Simulation summary

## In2B4PSb5 in P3m1, +0.75% biaxial strain in the (0001) plane
HLE17 results
density of states within about 0.4 eV of the Fermi level: 0.341 states/eV per atom

## double perovskite Ba2CuOsO6, -4.5% biaxial strain parallel to (001), zero out-of-plane strain
PBEsol results
remark: doubtful
energy relative to the unstrained cell: 57.60 meV/atom

## delafossite silver indium oxide
PBEsol results
calculated smallest direct gap: 1.000 eV
measured: smallest direct gap 3.0 eV (3-layer polytype, powder, diffuse reflectance)

## rhombohedral Hg2Zn2S3Te in R3m, No. 160, (11-20) biaxial strain, ε = -0.5%
r2SCAN results
volume: 24.6 Å³ per atom

## NiPtCuAl5 in P4mm
OFR2 results
density of states within about 0.2 eV of the Fermi level: 0.345 states/eV per atom

## rhombohedral La2TiNiO6 in R-3, No. 148
r2SCAN results
largest spin moment on one atom: 1.641 μB
measured: La2TiNiO6 (P21/c): ordered moment 2.05 μB (for Ni, 1.5 K, neutron powder diffraction)

## monoclinic TiSi2O6 in C2, No. 5, uniaxial ε_[010] = +3.6%, ε⊥ = 0
rSCAN results
remark: doubtful
electron effective mass: 5.29 electron masses

## trigonal InBN2 in P-3m1, No. 164
r2SCAN results
remark: doubtful: it relaxed to a cell whose proportions differ from the given one's by over 8%
density of states within about 0.2 eV of the Fermi level: 0.319 states/eV per atom

## tetragonal barium titanate in P4mm, No. 99, uniaxial strain ∥ [110]: +2.4%
rigid-ion Morse (force field) results
remark: doubtful
volume: 13.0 Å³ per atom
measured: unstrained BaTiO3 (P4mm): volume 12.86 Å³/atom (diffraction)

## rhombohedral YGaN2 in R-3m, No. 166
WC results
hole mass (harmonic mean over directions): 0.672 m_e

## Nb2Pt2Se5Te3 in P3m1
HSE06 results
remark: doubtful: it includes the strain energy of another functional's geometry
formation energy: -0.53 eV per atom

## monoclinic Sr3CuMoO6 in C2/c, No. 15
PET-OMat-S (machine-learned potential) results
lowest optical phonon at the zone centre (negative if imaginary): 67.15 cm⁻¹

## rhombohedral Sc4NiPt2Cu in R-3m, No. 166
PBEsol results
volume: 16.7 Å³ per atom

## tetragonal Mo4Ir in I4/m, No. 87
rSCAN results
calculated band gap: 0.00 eV

## La2CoAg in P2/m
r2SCAN results
density: 7.576 g/cm³
mean distance to the nearest neighbour: 2.897 Å
lattice constant a: 3.649 Å
lattice constant b: 3.575 Å
lattice constant c: 7.532 Å
β of the conventional cell: 97.43 °

## Hf4CoP in P4/mcc
r2SCAN results
volume: 17.7 Å³ per atom

## Mg2MoInO6 in R3, +2% biaxial strain in the (0001) plane
CAM-B3LYP results
magnetic moment: 0.10 μB per atom

## hexagonal PuAl2 in P6/mmm, No. 191
r²SCAN+SOC results
remark: not the ground state
density of states within about 0.2 eV of the Fermi level: 0.826 states/eV per atom
largest spin moment on one atom: 4.917 μB
largest orbital moment on one atom, in size: 1.030 μB

## orthorhombic Ir3Rh3Pt2Al8 in Fmm2, No. 42, Fmm2 site ordering, fraction of unlike pairs = 43%
PBEsol results
density of states within about 0.4 eV of the Fermi level: 0.270 states/eV per atom
energy relative to the Fmm2 order with 57% unlike pairs: -1.576 meV/atom

## monoclinic Ba2Pd2TeSeO12 in C2, No. 5
PBEsol results
static dielectric constant: 11.2

## trigonal TaW3S5Te3 in P3m1, No. 156
SCAN+rVV10 results
volume: 20.8 Å³ per atom

## Ir4Pt5 in I4/mmm
r2SCAN results
calculated band gap: 0.00 eV

## NaMgSbI6 in P312
MN15-L results
hole mass (harmonic mean over directions): 1.385 m_e

## YGeTeO6 in P312
r²SCAN+rVV10 results
calculated band gap: 0.00 eV

## rhombohedral As3SbSTe5 in R3m, No. 160
r²SCAN+D3(BJ) results
density: 6.174 g/cm³
mean distance to the nearest neighbour: 2.837 Å
lattice constant a: 4.045 Å
lattice constant c: 57.89 Å

## AgPbTeF in P4/nmm
BEEF-vdW results
volume: 24.0 Å³ per atom

## monoclinic ZnMg2S2Se in C2, No. 5
r2SCAN results
calculated band gap: 2.08 eV

## triclinic Y2Au2ZnHg2 in P-1, No. 2, P-1 site ordering, fraction of unlike pairs = 75%
PBEsol results
remark: doubtful: a label or description may not fit the structure that was computed
density of states within about 0.4 eV of the Fermi level: 0.510 states/eV per atom
energy relative to the Cm order: 0.213 meV/atom

## CrB-type YGe in Cmcm
PBEsol results
density of states within about 0.2 eV of the Fermi level: 0.488 states/eV per atom
mean Fermi velocity: 4.775 10⁵ m/s
shear modulus (Hill average): 59.09 GPa
Young's modulus (Hill average): 144.6 GPa
Poisson's ratio (Hill average): 0.223
longitudinal speed of sound in a polycrystal: 5.219 km/s

## V5Mn4Cu in P4/mmm, at 3 GPa
SevenNet-l3i5 (machine-learned potential) results
volume: 11.9 Å³ per atom

## orthorhombic Ni7Ge in Pmm2, No. 25
PBEsol+DMFT results
largest lasting moment of a d shell in the paramagnet: 0.298 μB
largest instantaneous moment of a d shell: 1.040 μB
mass enhancement of the quasiparticles: 1.929

## Sc2Y2GaAs5 in R-3m
HLE17 results
density of states within about 0.2 eV of the Fermi level: 0.222 states/eV per atom